Simulation summary

crystal, space group, case, expt., method, remark, result
FeNi5Ga2N2, "I4/mmm, no. 139", -, -, DFT-PBE, -, net magnetic moment 0.21 μB/atom
TiMo3N2, "Imm2, no. 44", "(100) surface plane, 6.4 Å thick layer", -, DFT-PBE, -, surface energy 2.08 J/m2
Fe6Co5Ni, Cmmm, "(010) surface, 5.9 Å film", -, DFT (r2SCAN), -, surface energy 2.62 J/m2
CaMnBi2, "P4/nmm, no. 129", "(100) surface plane, 9.1 Å thick layer", -, DFT (LDA), not the ground state, density of states within about 0.2 eV of the Fermi level 0.733 states/eV per atom; spin polarisation near the Fermi level 7.43 %; largest spin moment on one atom 3.777 μB
Ta2VC3, C2/c, "(010) surface, 4.6 Å film", -, r2SCAN+rVV10, -, density of states within about 0.2 eV of the Fermi level 0.499 states/eV per atom
FeAl6, "Cmcm, no. 63", -, -, PBEsol+U, -, density of states within about 0.4 eV of the Fermi level 0.331 states/eV per atom
zinc-blende gallium mononitride, -, -, "GaN (P63mc): formation enthalpy = -160 kJ/mol, or -0.81 eV/atom (298 K, thermochemical tables)", PET-OMat-S (machine-learned potential), -, formation energy -0.52 eV/atom
Mn2CuSn, Ama2, "(100) surface, 8.6 Å film", -, DFT (LDA), -, work function 4.54 eV